According to LDA, Ge3Si [Pmma] has a volume of 21.2 Å³/atom.

At the r2SCAN+D3(BJ) level, HfSe2Br2 [#2] shows a volume of 27.6 Å³/atom.

At the PBEsol level, Y3LuAg2O4 [#38] shows a volume of 17.4 Å³/atom.

At the r²SCAN level, Ba4Si2SeS7 [#1] shows a volume of 27.7 Å³/atom.

According to HSE06, Ca2AgAuCu2Si4 [#21] has a volume of 17.7 Å³/atom.

According to optB86b-vdW, Pb2SnSSe2 [#164] (biaxial ε∥ = -2%, (10-10) plane) has a volume of 26.9 Å³/atom.

According to LDA, Y2IrSi2 [#127] has a volume of 18.1 Å³/atom.

At the PET-OMAD-S+D3(BJ) (machine-learned potential) level, SbF3 [Ama2] shows a volume of 15.1 Å³/atom. As measured, SbF3 (Ama2) has a volume of 16.76 Å³/atom (diffraction).

According to PET-MAD-S 1.6 (machine-learned potential), BaTiO3 [P21/m] has a volume of 17.8 Å³/atom. As measured, BaTiO3 (R3m) has a volume of 12.85 Å³/atom (diffraction).

At the r²SCAN level, In7P4As2Sb [#160] shows a volume of 27.8 Å³/atom.

At the PBEsol level, TiTaCu2 [#187] shows a volume of 14.5 Å³/atom.

According to r2SCAN+D3(BJ)+SOC, In3NP2 [#156] has a volume of 21.8 Å³/atom.

According to r2SCAN+rVV10, strontium orthogermanate [#11] has a volume of 15.4 Å³/atom.

At the r2SCAN+D3(BJ)-ATM level, Mg2HgO3 [#12] shows a volume of 11.7 Å³/atom.

According to HSE06, magnesium indium telluride [#87] has a volume of 36.1 Å³/atom.

At the r²SCAN level, Ni3AgN [#221] (biaxial ε∥ = -3%, (001) plane) shows a volume of 10.6 Å³/atom.